DFT results

Task: estimate the HSE06 result for tetradymite-type Sb2SeTe2 (R-3m) (+0.8% biaxial strain in the (0001) plane).
Answer: calculated band-gap energy 0.00 eV
In the lab, unstrained Sb2SeTe2 (R-3m) shows a band gap of 0.34 eV (296 K, optical transmission).

Task: estimate the PBE result for K₃Sb (potassium antimonide) (Fm3̄m) (external pressure of 2 GPa) (remark: doubtful).
Answer: harmonic mean of the directional hole effective masses 0.865 m₀

Task: estimate the PBEsol result for a 2D sheet of As₂Se₃ (arsenic triselenide) (uniaxially strained by -2.4% along a shortest lattice vector).
Answer: energy relative to the unstrained structure 4.348 meV atom⁻¹ and in-plane uniaxial stress (+ tensile, − compressive) -1.633 N/m

Task: estimate the r2SCAN result for Cr₃Ge (Pm3̄n) (-1% [110] uniaxial strain).
Answer: calculated band-gap energy 0.00 eV
Measurements on unstrained Cr3Ge (A15, Pm-3n) find a band gap of 0 eV (a metal, no gap).

Task: estimate the PBE+D3 result for Li₂PbGa (P4/mmm) (same cell size and shape as Li₂PbSn).
Answer: calculated band-gap energy 0.00 eV

Q: What does PET-MAD-S 1.6 (machine-learned potential) give for Li₂ScTa (Pmm2) (-0.75% [100] uniaxial strain)?
A: The energy relative to the unstrained structure is 0.415 meV atom⁻¹ and the σ (uniaxial, tension positive) is -0.937 GPa.

Task: estimate the PBEsol result for Sc₅InN₆ (C2/m) ((100) plane strained biaxially by +1%, remaining dimensions unchanged).
Answer: average nearest-neighbor distance ⟨dNN⟩ 2.228 Å, shortest center-to-vertex distance in the Sc coordination polyhedron 2.203 Å and longest Sc–neighbour distance in the first coordination sphere 2.297 Å

Task: estimate the MACE-MPA-0 (machine-learned potential) result for CaSrZr2O6 (Pmm2) (remark: without LO-TO splitting).
Answer: highest Γ-point phonon frequency 752 cm^-1

Q: What does PET-OMAD-S (machine-learned potential) give for Ca₂AlSb (Amm2)?
A: The bulk modulus B is 40 GPa.

Q: What does PBE give for V₆Pd₇Ga₁₆ (Fm3̄m)?
A: The ΔHf is -0.30 eV per atom.

Q: What does SevenNet-l3i5 (machine-learned potential) give for MnCoNi₂ (F4̄3m)?
A: The volume per atom is 11.0 Å3/atom.

Q: What does PET-OMAD-S (machine-learned potential) give for Zr₄Si₃Ge (P2/m) (remark: without LO-TO splitting)?
A: The highest Γ-point phonon frequency is 358 cm^-1.

Task: estimate the PBE result for Cs₂TiCl₆ (cesium hexachlorotitanate) (Fm3̄m) (remark: doubtful).
Answer: harmonic mean of the directional hole effective masses 2.564 m₀

Task: estimate the rSCAN result for cubic hafnium oxide (Fm3̄m) (remark: doubtful: it includes the strain energy of another functional's geometry).
Answer: relative total energy (P21/c phase taken as zero) 81.12 meV atom⁻¹

Q: What does PBEsol give for CdSSe₄ (Pmn2₁)?
A: The calculated band-gap energy is 0.70 eV.

Task: estimate the PET-MAD-S 1.6 (machine-learned potential) result for TiCoSi (Pnma) (-3% [010] uniaxial strain).
Answer: energy relative to the unstrained structure 5.594 meV atom⁻¹ and σ (uniaxial, tension positive) -4.637 GPa

Q: What does PBE+D3(BJ) give for Re4S5SeTe2 (P3m1) (at 2 GPa)?
A: The length of lattice vector a is 3.168 Å, the lattice constant c is 24.82 Å, the crystal density is 9.535 g/cm^3 and the average nearest-neighbor distance ⟨dNN⟩ is 2.450 Å.

Task: estimate the MACE-MPA-0 (machine-learned potential) result for Na₃AgO (Pm3̄m).
Answer: G_VRH 18.54 GPa, E_VRH 46.54 GPa, second-order elastic constant C11 56.90 GPa, second-order elastic constant C12 19.06 GPa, second-order elastic constant C44 18.29 GPa and Poisson's ratio (Hill) 0.255

Q: What does MACE-MPA-0 (machine-learned potential) give for NaBaZrBiO₆ (P4₂/mmc)?
A: The ΔHf is -2.30 eV per atom.

Q: What does PBE+U give for Sr₂Cu₂VO₅ (Immm)?
A: The volume per atom is 13.4 Å3/atom.

Q: What does LDA give for CuZn6O7 (R3m) (remark: doubtful)?
A: The N(E) within ~0.4 eV of EF is 0.202 states/eV per atom.

Task: estimate the PBE result for a 2D sheet of BiSbTe₃.
Answer: lowest optical phonon frequency at Γ (imaginary shown as negative) 32.39 cm^-1

Q: What does r2SCAN give for Mn₅NiSnGe (Amm2) (-0.5% [001] uniaxial strain)?
A: The N(E) within ~0.2 eV of EF is 0.721 states/eV per atom, the spin polarisation in the vicinity of the Fermi level is -33.98 % and the maximum atom-resolved spin moment is 3.253 μ_B.

Q: What does PBEsol give for Si₂GeC (P4̄m2) (+0.8% [110] uniaxial strain)?
A: The volume per atom is 15.1 Å3/atom.

Task: estimate the rigid-ion Morse (force field) result for BaSr₂Sn₃O₉ (P4/mmm) (-1.5% (001) biaxial strain).
Answer: volume per atom 13.4 Å3/atom

Q: What does PET-MAD-S 1.6+D3(BJ) (machine-learned potential) give for GaTe (gallium telluride) (P6₃mc)?
A: The volume per atom is 30.2 Å3/atom.
Measurements on GaTe (C2/m) find a volume of 29.94 Å³/atom (diffraction).

Task: estimate the GW (G0W0 from PBE) result for Mg₃PH₃ (Pm3̄m).
Answer: calculated smallest direct gap 3.778 eV

Q: What does revPBE give for Pt₃Au (Pm3̄m)?
A: The ΔHf is 0.05 eV per atom.

Task: estimate the PBEsol result for BaCaTi₂O₆ (Imm2) (+1% (001) biaxial strain).
Answer: volume per atom 12.4 Å3/atom

Q: What does PBE give for GaAs (gallium arsenide) ((001) plane strained biaxially by -2.4%, remaining dimensions unchanged)?
A: The calculated smallest direct gap is 0.462 eV.
When unstrained GaAs (sphalerite, F-43m) is measured, the band gap is 1.43 eV (at Γ).

Q: What does PBEsol give for Rb₄Au₇Sn₂ (R3̄m) (+1.5% [0001] uniaxial strain)?
A: The N(E) within ~0.4 eV of EF is 0.247 states/eV per atom, the energy relative to the unstrained structure is 0.781 meV atom⁻¹ and the σ (uniaxial, tension positive) is 0.585 GPa.

Q: What does TPSS give for CsAlS₂ (Fd3̄m) (remark: doubtful)?
A: The harmonic mean of the directional hole effective masses is 0.933 m₀.